Calculated properties

Q: What does r2SCAN give for Pd4CuZn8 (space group Pmm2)?
A: The average volume per atom is 14 Å³ per atom.

Q: What does r2SCAN give for Sc12Cu6In (space group Im-3)?
A: The average volume per atom is 20 Å³ per atom.

Task: estimate the r2SCAN result for La3IrIn3Ge2 (space group P-62m).
Answer: average volume per atom 25 Å³ per atom

Task: estimate the r2SCAN result for In12GeBi3 (space group P4/mmm).
Answer: average volume per atom 27 Å³ per atom

Q: What does r2SCAN+U give for Ra2CeTaO6 (space group C2/m)?
A: The average volume per atom is 17 Å³ per atom.

Q: What does r2SCAN+rVV10 give for TaBTe (space group R-3m)?
A: The average volume per atom is 17 Å³ per atom.

Q: What does r2SCAN give for cubic perovskite CsEuF3?
A: The average volume per atom is 22 Å³ per atom.

Q: What does r2SCAN give for Zr6FeS2 (space group Pnnm)?
A: The average volume per atom is 19 Å³ per atom.

Q: What does r2SCAN give for Mg12RuIn6 (space group R-3)?
A: The average volume per atom is 22 Å³ per atom.

Task: estimate the r2SCAN result for NaNbF5 (space group C2/c).
Answer: average volume per atom 16 Å³ per atom

Task: estimate the r2SCAN+U result for Ba3Fe(BO3)3 (space group R-3).
Answer: average volume per atom 13 Å³ per atom

Task: estimate the r2SCAN result for hexagonal perovskite Ba3TmRu2O9.
Answer: average volume per atom 14 Å³ per atom
Experimentally, Ba3TmRu2O9 (P63/mmc) has a volume of 14.37 Å³/atom (diffraction).

Task: estimate the r2SCAN+U result for CoMn2O4 (space group P1).
Answer: average volume per atom 11 Å³ per atom

Q: What does r2SCAN+rVV10 give for BiCrSe2 (space group R-3m)?
A: The average volume per atom is 24 Å³ per atom.

Task: estimate the r2SCAN+rVV10 result for Ni5SnSe2 (space group I4/mmm).
Answer: average volume per atom 15 Å³ per atom

Q: What does r2SCAN give for ScRuGa (space group P-62m)?
A: The average volume per atom is 16 Å³ per atom.

Q: What does r2SCAN give for Pd5AuAs (space group P4/mmm)?
A: The average volume per atom is 16 Å³ per atom.

Task: estimate the r2SCAN result for PdTiF6 (space group R-3).
Answer: average volume per atom 14 Å³ per atom

Task: estimate the r2SCAN result for La3Pd7Cu2 (space group R-3m).
Answer: average volume per atom 19 Å³ per atom

Task: estimate the r2SCAN+rVV10 result for Sr5Bi2O2 (space group P4/mmm).
Answer: average volume per atom 29 Å³ per atom

Task: estimate the r2SCAN result for Pd3Au2Zn4 (space group C2/m).
Answer: average volume per atom 15 Å³ per atom

Task: estimate the r2SCAN+rVV10 result for LiAc6Si2S14 (space group P3).
Answer: average volume per atom 25 Å³ per atom

Q: What does r2SCAN give for Ti3InO (space group Pm-3m)?
A: The average volume per atom is 15 Å³ per atom.

Q: What does r2SCAN give for La6Cu5Ga (space group Cmmm)?
A: The average volume per atom is 25 Å³ per atom.

Task: estimate the r2SCAN+rVV10 result for SrPuO2(TeO3)2 (space group C2/m).
Answer: average volume per atom 16 Å³ per atom

Task: estimate the r2SCAN result for KTl (space group P6_3/mmc).
Answer: average volume per atom 39 Å³ per atom

Task: estimate the r2SCAN result for SrCaLa2Rh (space group P4/mmm).
Answer: average volume per atom 38 Å³ per atom

Task: estimate the r2SCAN result for LiCeCuP2 (space group P3m1).
Answer: average volume per atom 18 Å³ per atom

Task: estimate the r2SCAN result for Ca8Ag2Ga (space group Cm).
Answer: average volume per atom 34 Å³ per atom

Task: estimate the r2SCAN result for Y2Pt4Zn5 (space group Fmmm).
Answer: average volume per atom 18 Å³ per atom

Q: What does r2SCAN+U give for ZnNiAu2O6 (space group C2/c)?
A: The average volume per atom is 12 Å³ per atom.

Task: estimate the r2SCAN+rVV10 result for C6H6MnN4S2 (space group P21/c).
Answer: average volume per atom 13 Å³ per atom
Measurements on it find a volume of 13.77 Å³/atom (113 K, diffraction).